## TiMoCu [P4/nmm], +1.5% biaxial strain in the (100) plane
HSE06 results
calculated bandgap: 0.0 eV

## Hf$_3$NbSn$_2$ [Amm2]
r2SCAN results
D(E) averaged from about 0.4 eV below to about 0.4 eV above E$_F$: 0.729 states/eV per atom
max. Γ phonon freq. (computed cell): 189.7 1/cm
ΔE$_{mix}$ vs. I4/mmm Nb$_2$Sn and I4/mmm Hf$_2$Sn: 31.51 meV per atom

## RuAgZn2 [P4/mmm], on the lattice of RuCuZn2
r²SCAN+SOC results
D(E) averaged from about 0.2 eV below to about 0.2 eV above E$_F$: 0.330 states/eV per atom

## Sr$_2$GeO$_4$ [P2$_1$/c]
HSE06 results
calculated minimum direct band gap: 5.489 eV

## LaSH [P-6m2]
HISS results
calculated bandgap: 3.3 eV

## CoPdAg$_2$In [P3m1]
MACE-MPA-0 (machine-learned potential) results
lowest q = 0 optical phonon frequency ν$_{opt}$ (minus sign if imaginary): 67.70 1/cm

## Mo2MnVPt4 [Cmmm]
MS-B86bl results
remark: doubtful
D(E) averaged from about 0.2 eV below to about 0.2 eV above E$_F$: 0.680 states/eV per atom
spin polarization ratio near the Fermi energy: -1.06 %
largest local magnetic moment (spin contribution): 3.430 Bohr magnetons

## Ca$_2$Mn$_3$AgGe$_4$ [C222]
HSE06 results
net magnetization: 1.3 Bohr magnetons per atom

## Ag$_2$HgSiSe$_4$ [I$\bar{4}$2m]
r2SCAN results
average volume per atom: 26 Å³ per atom

## Ti$_3$Zn$_2$Ga [P4/mmm], +0.75% biaxial strain in the (001) plane
r2SCAN results
calculated bandgap: 0.0 eV

## rhombohedral ZnIn2S4 [R3m], +1.5% biaxial strain in the (0001) plane, other dimensions held
r²SCAN+D3(BJ)-ATM results
calculated bandgap: 0.5 eV
expt.: unstrained ZnIn2S4 (R3m): band gap = 2.86 eV (single crystal, optical absorption at room temperature)

## CuInBi [P6$_3$mc]
r2SCAN results
average volume per atom: 24 Å³ per atom